GAM predicts that LiSeAsS (Cm) (remark: doubtful) has a direction-averaged optical dielectric constant of 14.45 and a directionally averaged long-wavelength refractive index of 3.801.

PBEsol predicts that LiO₂Y (P6₃/mmc) has a direction-averaged optical dielectric constant of 3.474, an E_onset (α = 10 μm⁻¹) of 4.341 eV, a R at 589 nm of 10.76 %, a real part of the complex refractive index at 589 nm of 1.976, an optical constant k at λ = 589 nm of 0.000 and a real part of the complex refractive index at 193 nm of 2.043.

AK13 gives CdMg3O4 (R-3m) a direction-averaged optical dielectric constant of 3.327, a directionally averaged long-wavelength refractive index of 1.824 and a birefringence n∥ − n⊥ relative to the optic axis of 0.009.

PBEsol gives CuHgScTe₃ (Cm) (remark: doubtful) a direction-averaged optical dielectric constant of 12.20 and a directionally averaged long-wavelength refractive index of 3.493.

PBEsol predicts that Al₄GaN₂P₄Sb (Cm) (remark: doubtful) has a direction-averaged optical dielectric constant of 10.66 and a directionally averaged long-wavelength refractive index of 3.265.

PBEsol gives Na₃SbSe₄ (I-43m) (in the unit cell of Na₃SbS₄) (remark: doubtful) a direction-averaged optical dielectric constant of 7.826 and a directionally averaged long-wavelength refractive index of 2.798.

HLE16 gives Cu₂S₂Se₂SiZn (Fmm2) a direction-averaged optical dielectric constant of 5.546 and a directionally averaged long-wavelength refractive index of 2.355.

PBEsol gives Rb2ZnHgF6 (Fm-3m) a direction-averaged optical dielectric constant of 2.828, a directionally averaged long-wavelength refractive index of 1.682 and a birefringence n∥ − n⊥ relative to the optic axis of 0.000.

PBEsol gives cubic SrTiO3 (Pm-3m) (-2.4% biaxial strain in the (111) plane) a direction-averaged optical dielectric constant of 6.283, a directionally averaged long-wavelength refractive index of 2.506 and a birefringence n∥ − n⊥ relative to the optic axis of 0.024. Experiment gives unstrained SrTiO3 (Pm-3m) an electronic permittivity of 5.8 (powder, infrared reflectivity fit) and a refractive index of 2.4028 (at 600 nm). Experiment gives unstrained SrTiO3 (phase not stated) a size of the birefringence of 0.0024 (single crystal, fully 18O-substituted, approximate low-temperature maximum, under 1.40 kV/cm along [110], rotating analyzer).

PBEsol predicts that Cl₆CsNaTlY (F-43m) has a direction-averaged optical dielectric constant of 3.153, a directionally averaged long-wavelength refractive index of 1.776 and a birefringence n∥ − n⊥ relative to the optic axis of 0.000.

r²SCAN+D4 predicts that Bi₂O₆U (P-3m1) (+1.5% biaxial strain parallel to (0001)) has a direction-averaged optical dielectric constant of 7.024, a directionally averaged long-wavelength refractive index of 2.650 and a birefringence n∥ − n⊥ relative to the optic axis of -0.061.

PBEsol predicts that AsS₃Tl₃ (R3m) ((0001) biaxial strain, ε∥ = +1.6%, ε⊥ = 0) (remark: doubtful) has a direction-averaged optical dielectric constant of 10.58 and a directionally averaged long-wavelength refractive index of 3.252.